DFT results

compound; space group; system; functional; remark; result; lab value
delta1-MoN; -; -; AM05; -; mean atomic volume 9.9 Å3/atom; MoN (P63mc): volume = 10.01 Å³/atom (diffraction)
CoTi2Al; R3m; -; EAM (force field); doubtful: it relaxed to a cell whose proportions differ from the given one's by over 8%; bulk modulus K 99 GPa; -
GeNiSi; F-43m; -; WC; -; calculated E_g 0.00 eV; -
CH; P-3m1; -; r2SCAN+rVV10; -; "C33 31.01 GPa; C44 6.14 GPa; polycrystalline Poisson's ratio ν (Hill average) 0.171"; -
TiGa3N4; Pm-3m; -; GFN1-xTB (tight binding); -; mean atomic volume 10.0 Å3/atom; -
Mg2CdZn3O6; P3m1; +2% biaxial strain in the (11-20) plane; HSE06@PBE; -; calculated minimum direct band gap 2.571 eV; -
Sb2NAs; P-4m2; -; PBE; -; formation energy from the elements 0.55 eV per atom; -
beta-Ge3N4; P63/m; initialized in the P63/m phase; PBE0@PBE; -; calculated minimum direct band gap 4.051 eV; -
YScInN3; P3m1; -; LDA; doubtful; directionally averaged hole effective mass (harmonic mean) 0.425 mₑ; -
ScBiSb2Se2Te4; -; 2D sheet; PBE; -; directionally averaged hole effective mass (harmonic mean) 0.882 mₑ; -
grattarolaite (Fe3PO7); -; -; mBJ; not the ground state; maximum atom-resolved spin moment 4.185 μB; ordered moment = 4.3 μB (rhombohedral, non-centrosymmetric, powder, for Fe)
Ga4Al4N5P3; Pm; -; r2SCAN+rVV10; -; calculated E_g 0.00 eV; -
Pd3Ir2NiSi3; Pm; -; SevenNet-l3i5 (machine-learned potential); without LO-TO splitting; highest phonon wavenumber at q = 0 (without LO–TO splitting) 403 cm^-1; -
Fe2Pt2Pd3; I4/mmm; -; MACE-MPA-0 (machine-learned potential); -; "C44 94.35 GPa; polycrystalline Poisson's ratio ν (Hill average) 0.356; longitudinal wave velocity of the polycrystalline aggregate 4.322 km/s; transverse wave speed c_T in a polycrystalline solid 2.045 km/s; θ_D^el 280.0 K"; -
Ti2Mo2CN; Imm2; +1.6% biaxial strain in the (100) plane; PET-OMat-S (machine-learned potential); -; "strain energy E_s 8.177 meV per atom; mean in-plane stress (negative in compression) 6.461 GPa"; -
zincblende BAs; -; +3.38% [001]/[110] shear strain; TPSS; -; "strain energy E_s 7.185 meV per atom; shear stress 4.897 GPa"; -
ordered Sc0.6Ga0.4N; C2/m; -; MACE-MPA-0 (machine-learned potential); -; lowest q = 0 optical phonon frequency ν_opt (minus sign if imaginary) 88.32 cm^-1; -
HoNi9Ge4; I4/mcm; -; PBE; 4f levels left out; calculated E_CBM − E_VBM over the mesh k-points only (may exceed the true E_g, taken as 0 if below 0.1 eV) 0.00 eV; -
ordered Ga0.75Al0.25P0.25As0.75; Cm; biaxially strained by +2.4% in the (010) plane; GLLB-SC; -; directionally averaged hole effective mass (harmonic mean) 0.170 mₑ; -
ordered WSe1.75Te0.25; P3m1; biaxially strained by +2% in the (0001) plane; PBE+D3(BJ); -; mean atomic volume 21.0 Å3/atom; -
NbWSi4; Amm2; biaxially strained by +1.2% in the (010) plane; PET-OMAD-S (machine-learned potential); -; "strain energy E_s 3.970 meV per atom; mean in-plane stress (negative in compression) 3.669 GPa"; -
ordered Hf0.25Zr0.25Ti0.5O2; Imm2; (001) biaxial strain, ε_∥ = +1.6%, ε_⊥ = 0; PBEsol; -; "directionally averaged hole effective mass (harmonic mean) 2.614 mₑ; strain energy E_s 7.140 meV per atom; mean in-plane stress (negative in compression) 6.403 GPa"; -
FeSi-type OsSi; P213; -; LDA; -; calculated minimum direct band gap 0.555 eV; band gap = 0.34 eV (direct)
Cu2ZnSnS4; I-4; -2.4% biaxial strain in the (001) plane, other dimensions held; r2SCAN; -; calculated minimum direct band gap 0.693 eV; -